First-principles data

We ran PBE on orthorhombic ordered Ge0.5Si0.5O2 (C2221) (+2% uniaxial strain along [001]) and found that its electron effective mass m* is 0.53 m_e.
We ran PBEsol on In4PAsSb2 (R3m) and found that its volume is 31 Å³ per atom.
We ran r²SCAN on α-PdTi (+4.5% uniaxial strain along [010]) and found that its volume is 16 Å³ per atom. As measured, unstrained PdTi (Pm-3m) has a volume of 16.08 Å³/atom (diffraction).
We ran PBEsol on orthorhombic Ti3VSi2Ge2 (Pmmm) and found that its wavenumber of the lowest-lying optical phonon at the Brillouin zone centre (negative if imaginary) is 52.65 cm^-1.
We ran MACE-MPA-0 (machine-learned potential) on EuGe2-type BaSi2 (remark: without LO-TO splitting) and found that its ω_max(Γ) is 346 cm^-1. Measurements on BaSi2 (orthorhombic, Pnma) find a highest zone-centre phonon of 486 cm⁻¹ (film, Raman microscopy).
We ran Stillinger-Weber (force field) on monoclinic ordered Hg0.5Zn0.5S0.75Se0.25 (Pm) and found that its volume is 23 Å³ per atom.
When orthorhombic Bi2NbO6 (Pbca) (at 5 GPa) is calculated with LDA, the density of states N(E) averaged over approximately E_F ± 0.4 eV is 0.397 states/eV per atom.
We ran PBE on PrCoInSn3 (Cmmm) and found that its volume is 25 Å³ per atom.
When tetragonal ordered Cd0.5Zn0.5Cl2 (I-4) is calculated with PET-MAD-S 1.6 (machine-learned potential), the bulk modulus B_0 is 7 GPa.
When tetragonal MoW2Si6 (I4/mmm) is calculated with SCAN (remark: doubtful: it includes the strain energy of another functional's geometry), the formation enthalpy is -0.3 eV/atom.
We ran PET-OMat-S (machine-learned potential) on trigonal PbTiCSn (P3m1) and found that its wavenumber of the lowest-lying optical phonon at the Brillouin zone centre (negative if imaginary) is 34.45 cm^-1.
We ran PBE on L10 PtFe (P4/mmm) and found that its density of states N(E) averaged over approximately E_F ± 0.4 eV is 1.046 states/eV per atom and its maximum local spin moment is 2.875 μ_B. As measured, it has an ordered moment of 2.8 μB (for Fe, by neutron diffraction, on a bulk sample).